DFT results

LDA gives ZrS2 (P63mc) (remark: without LO-TO splitting) a highest zone-center phonon frequency of 346 cm-1. When ZrS2 (1T trigonal, P-3m1) is measured, the highest zone-centre phonon is 334 cm⁻¹ (300 K, micro-Raman spectroscopy).